Calculated properties

DFT-PBE run on orthorhombic ordered NbW0.5Mo1.5(010) surface in Cmm2, slab thickness = 6.8 Å finished: work function = 4.69 eV
PBE+D3(BJ) run on hexagonal NbSe2 in P6_3/mmc, isolated sheet, 1 ML finished: work function = 5.49 eV [measured: NbSe2 (P63/mmc): work function = 5.9 eV]